silicon(IV) bromide (space group I-42m)
functional: r2SCAN+D3(BJ)
volume: 34.0 Å³ per atom
experimental value: SiBr4 (P21/c): volume = 33.91 Å³/atom (147 K, diffraction)

ordered Mg₀.₂₅Cd₀.₂₅Hg₀.₂₅Zn₀.₂₅Se (space group Pm)
functional: HSE06
volume: 26.9 Å³ per atom

RuPtNiAl3 (space group P4mm)
functional: r2SCAN
volume: 13.1 Å³ per atom

Cd₂SeO (space group P-4m2)
functional: PBEsol
volume: 21.5 Å³ per atom

Li3NbO4 (space group I4/mmm), +1.5% biaxial strain in the (110) plane
functional: PET-OMat-S+D3(BJ) (machine-learned potential)
volume: 9.1 Å³ per atom
experimental value: unstrained Li3NbO4 (C2/m): volume = 9.39 Å³/atom (20 K, diffraction)

YTaAs (space group I4/mmm), +2.25% (001) biaxial strain
functional: PET-OMAD-S (machine-learned potential)
volume: 20.4 Å³ per atom

Ca₂ZnSnN (space group P4/mmm)
functional: MACE-MPA-0 (machine-learned potential)
volume: 21.0 Å³ per atom

W4GeSi7 (space group Pmm2)
functional: r2SCAN
volume: 13.6 Å³ per atom

Ga₂AlAs₂Sb₅ (space group R3m)
functional: r2SCAN
volume: 30.0 Å³ per atom

niobium monophosphide (space group R3m)
functional: r2SCAN-L
volume: 16.2 Å³ per atom

BaSb₂O₄ (space group R-3m)
functional: r2SCAN+D4
volume: 19.3 Å³ per atom

Cu2CdGeTeSSe2 (space group Cm)
functional: r2SCAN
volume: 23.5 Å³ per atom

C15 SrPt₂
functional: PBEsol
volume: 19.4 Å³ per atom

In₂GaP₃ (space group I-4m2), at a pressure of 4 GPa
functional: PBEsol
volume: 22.4 Å³ per atom

MgZn3S3Te (space group P3m1)
functional: r2SCAN
volume: 22.5 Å³ per atom

ScPdCoGa (space group F-43m)
functional: WC
remark: not the ground state
volume: 14.4 Å³ per atom

InAl₂NSb₂ (space group Cm)
functional: LDA
volume: 21.7 Å³ per atom

ordered Mg₀.₂₅Cd₀.₇₅Te (space group P-4m2)
functional: PET-OMAD-S+D3(BJ) (machine-learned potential)
volume: 32.7 Å³ per atom

ordered Ba₀.₂Ca₀.₈O (space group C2/m)
functional: rigid-ion Morse (force field)
volume: 14.9 Å³ per atom

Pb₂GaNbO₆ (space group I4/m)
functional: HSE06
volume: 12.4 Å³ per atom

Sc₂ZrPdPt₂ (space group C2/c)
functional: r2SCAN
volume: 18.7 Å³ per atom

ordered InP₀.₈As₀.₂ (space group I-4m2)
functional: r2SCAN+SOC
volume: 26.3 Å³ per atom

Cu₂SiS₃ (space group Imm2)
functional: LDA
volume: 16.7 Å³ per atom

ordered Ge₀.₂Si₀.₈C (space group I-4m2)
functional: PBEsol
volume: 10.6 Å³ per atom

RbLiBr2 (space group Immm), +1.5% uniaxial strain along [100]
functional: MACE-MPA-0 (machine-learned potential)
volume: 33.6 Å³ per atom
experimental value: unstrained RbLiBr2 (Cmcm): volume = 31.56 Å³/atom (diffraction)

Hf₂SnSe₆ (space group P-3m1), +1.5% (0001) biaxial strain
functional: HSE06+D3
volume: 26.5 Å³ per atom

ScHfO₂ (space group P6₃/mmc)
functional: r2SCAN+rVV10
volume: 11.3 Å³ per atom

zinc-blende cadmium(II) telluride (space group F-43m), [110] axis strained uniaxially by -0.8%
functional: PBEsol+D3
volume: 33.6 Å³ per atom
experimental value: unstrained CdTe (F-43m): volume = 34.01 Å³/atom (diffraction)

GeCdSn₂SbAs₃ (space group Cm)
functional: PET-OMat-S (machine-learned potential)
volume: 30.9 Å³ per atom

Mg₂NiAg (space group P4/mmm)
functional: r2SCAN
volume: 15.8 Å³ per atom

Ti₆PdSb (space group Pm-3)
functional: PBEsol
volume: 16.3 Å³ per atom

MnCo2In3 (space group Cmmm)
functional: r2SCAN+rVV10
volume: 18.2 Å³ per atom